Ga1 Li2 Ni3 (space group R-3m, No. 166), (10-10) plane strained biaxially by +2%, remaining dimensions unchanged by PBEsol (remark: doubtful) → energy relative to the unstrained cell 7.447 meV/atom
Pt1 Se4 Ta1 (space group C2/c, No. 15), under uniaxial strain of -0.75% in the [010] direction by PBE+D3(BJ) → longest distance from Se to its first shell of neighbours 2.654 Å, mean transverse strain 0.274 %
Sc2In3AlN6 (space group Amm2) by PBEsol → volume 11.5 Å³ per atom
corundum-type In$_2$O$_3$ by PBE → lattice constant a 5.581 Å, lattice constant c 14.77 Å, density 6.945 g/cm³, mean distance to the nearest neighbour 2.158 Å, shortest distance from In to its first shell of neighbours 2.158 Å, longest distance from In to its first shell of neighbours 2.289 Å [experiment: a = 5.483, c = 14.493 Å (powder XRD), density 7.31 g/cm³ (rhombohedral)]
trigonal Se (space group P3121) by RPBE+D3 → computed band gap 0.91 eV [experiment: band gap 1.8 eV (298 K)]
N4 Pb1 Si2 (space group Pm, No. 6), pressurized to 10 GPa by PBEsol (remark: doubtful) → hole mass (harmonic mean over directions) 0.913 m_e
β-NaHSO$_4$ by LAK → mean electron mass 0.53 electron masses
ordered Hg$_{0.5}$Zn$_{0.5}$S (space group P6$_3$mc, No. 186) by PBEsol → lattice constant a 3.950 Å, lattice constant c 13.15 Å, density 6.171 g/cm³, mean distance to the nearest neighbour 2.378 Å
Al3 Ga2 N6 Y1 (space group Cm, No. 8) by LDA → computed smallest direct gap 2.667 eV
TeMoO6, sheet, +1.5% biaxial strain in its plane by PBEsol (remark: doubtful: the gap is so narrow that the bands may be crossed or inverted) → computed smallest direct gap 0.182 eV
Mn1 N2 Na4 S1 (space group P4/mmm, No. 123) by PBEsol → energy of formation -0.31 eV per atom
ordered W$_{0.5}$Mo$_{0.5}$O$_3$ (space group P2$_1$/c, No. 14) by PBEsol → volume 13.3 Å³ per atom
Mo1 S1 Te1 (space group R3m, No. 160), pressurized to 2 GPa by GW (G0W0 from PBEsol) → computed band gap 0.50 eV
Cd1 Mg1 O4 Zn2 (space group R3m, No. 160) by PBE+D3(BJ) → hole mass (harmonic mean over directions) 0.599 m_e
InGaAl2P4 (space group R3m), -1% biaxial strain in the (0001) plane by PBEsol → lattice constant a 3.893 Å, lattice constant c 38.82 Å, density 3.543 g/cm³, mean distance to the nearest neighbour 2.375 Å, shortest distance from Al to its first shell of neighbours 2.350 Å, longest distance from Al to its first shell of neighbours 2.375 Å
ordered Sc$_{0.5}$Al$_{0.5}$N (space group R-3m, No. 166), under uniaxial strain of +2% in the [11-20] direction by HSE06 → computed smallest direct gap 3.874 eV
Ca1 N1 Te3 (space group R-3, No. 148) by r²SCAN+D3(BJ)-ATM → density of states within about 0.2 eV of the Fermi level 0.240 states/eV per atom
ordered Ge$_{0.3}$Si$_{0.7}$ (space group Cm, No. 8), shear strain of +4.5% between the [001] and [010] directions by GFN1-xTB (tight binding) → energy relative to the unstrained cell 5.496 meV/atom, shear stress 1.725 GPa
Al2 Cd1 Hf1 O6 (space group P-3m1, No. 164), biaxial ε$_∥$ = +3%, (0001) plane by PBEsol → energy relative to the unstrained cell 13.23 meV/atom, mean in-plane stress, positive in tension 6.122 GPa
Cs1 F6 K1 Sn1 (space group P3m1, No. 156), in the CsRbSnF$_6$ lattice by LDA → computed smallest direct gap 5.503 eV
wurtzite InBi by PBEsol → lowest optical phonon at the zone centre (negative if imaginary) 17.63 cm⁻¹
Ba1 Eu1 O6 Ti2 (space group I-42m, No. 121) by LDA → energy of formation -3.53 eV per atom
hcp Ag (space group P6$_3$/mmc, No. 194) by PBEsol → volume 16.7 Å³ per atom [experiment: volume 17.81 Å³/atom (diffraction)]
ordered Cr$_2$S$_{1.5}$Se$_{1.5}$ (space group R3, No. 146), under uniaxial strain of -0.8% in the [0001] direction by r2SCAN → net moment 0.00 μB per atom